With r2SCAN+U, we obtain for Cs₂Co₂O₅ (space group Cmc2₁, no. 36) a formation energy of -1.2 eV/atom.
Calculations on Lu₂CCl₂ (space group P3̄m1, no. 164) with HSE06 yield a formation energy of -1.7 eV/atom.
With r2SCAN+rVV10, we obtain for RbCdCl₃ (rubidium cadmium trichloride) (space group Pnma, no. 62) a formation energy of -1.8 eV/atom. In experiments on it, the formation enthalpy is -856.3 kJ/mol, or -1.775 eV per atom (by solution calorimetry).
Calculations on Y₃O₃N (space group Pm3̄m, no. 221) with r2SCAN yield a formation energy of -3.0 eV/atom.
With PBE, we obtain for TlAuTe₂ (space group P4/mbm, no. 127) a formation energy of -0.2 eV/atom.
Calculations on B₂O₃ (diboron trioxide) (space group P2₁, no. 4) with r2SCAN+rVV10 yield a formation energy of -2.5 eV/atom. Experimentally, B2O3 (phase not stated) has a formation enthalpy of -1272.8 kJ/mol (298 K).
With r2SCAN, we obtain for Li2Al (space group F-43m) a formation energy of 0.1 eV/atom.
With r2SCAN+U, we obtain for Na2Ca3V2F12 (space group Cm) a formation energy of -3.6 eV/atom.